formula & symmetry & method & result & lab value \\
\hline
NH4B6PO10(OH)4·H2O & P-1 & r²SCAN+rVV10 & N 2p orbital occupancy per atom 4.2; nitrogen 2p band centre (filled states only, valence band top at zero) -5.89 eV; H 1s orbital occupancy per atom 0.4; hydrogen 1s band centre (filled states only, valence band top at zero) -6.05 eV; B 2p orbital occupancy per atom 1.1; boron 2p band centre (filled states only, valence band top at zero) -5.07 eV & - \\
As1 Cl6 Hg1 Li1 & C2 & r²SCAN+rVV10 shifted to the HSE06 gap & photon energy hν at the 1 per micron onset of direct absorption 3.49 eV; computed absorption onset relative to the band gap 0.14 eV; photon energy hν at the 10 per micron onset of direct absorption 3.91 eV; α_dir(589 nm) 0.00 per μm; limiting efficiency of a 0.5-micrometre-thick solar cell based on the direct absorption spectrum 1.2 % & - \\
Ba2BS6 & P21/c & r²SCAN with spin–orbit coupling & r²SCAN bandgap including SOC 2.48 eV & - \\
δ′-LiAl3 & Pm-3m & DFT-r2SCAN & 450 nm reflectance 80 %; 550 nm reflectance 75 %; 633 nm reflectance 75 %; 650 nm reflectance 74 % & - \\
Co2FeGe & P4/mmm & DFT-r2SCAN & DOS at the Fermi level 0.24 per eV per atom & - \\
GeO2 & C2221 & DFT-HSE06 & computed direct gap Eg^dir 5.53 eV; computed band gap in the presence of spin-orbit coupling 5.51 eV & GeO2 (rutile, P42/mnm): optical gap = 5.35 eV (direct-allowed transition), band gap = 4.68 eV (10 K, optical absorption) \\
Al3 Ge3 Y1 & R-3 & DFT-r2SCAN & ⟨ε2^inter⟩ (800–2500 nm) 7.5 & - \\
Hf6AuSn & Pm-3 & DFT-r2SCAN & elastic stiffness constant C11 257 GPa; elastic stiffness constant C12 59.3 GPa; elastic stiffness constant C44 59.3 GPa & - \\